Simulation summary

the (10-10) hexagonal Na<sub>2</sub>LiSn surface in P6<sub>3</sub>/mmc (8.7 Å film) was studied in DFT (LDA), where its calculated band gap equals 0.00 eV.

Within hybrid DFT (HSE06), the (10-10) InN surface (9.2 Å film) is found to have a calculated band gap of 1.00 eV. Measurements on bulk InN (wurtzite, P63mc) find a band gap of 0.7 eV (298 K, approximate).

FeCoPd in P3m1 was studied in DFT-PBE, where its calculated band gap equals 0.00 eV.

Within hybrid DFT (HSE06), Si2GeSn in R3m is found to have a calculated band gap of 0.56 eV.

A (111) film of RuGe<sub>2</sub> (about 14 Å thick, with Si for the outermost Ge) was studied in DFT (LDA), where its calculated band gap equals 0.00 eV.

Within SCAN, a sheet of GaS is found to have a calculated band gap of 2.77 eV.

Within rev-vdW-DF2, a sheet of rhombohedral WS<sub>2</sub> (1 layer) is found to have a calculated band gap of 1.90 eV. In experiments on WS2 (R3m), the optical gap is 2.0 eV (nanostructure, 1 layer, 295 K, photoluminescence).

Within HSEsol, orthorhombic BaSrCeSnO<sub>6</sub> in Pmmm is found to have a calculated band gap of 4.40 eV.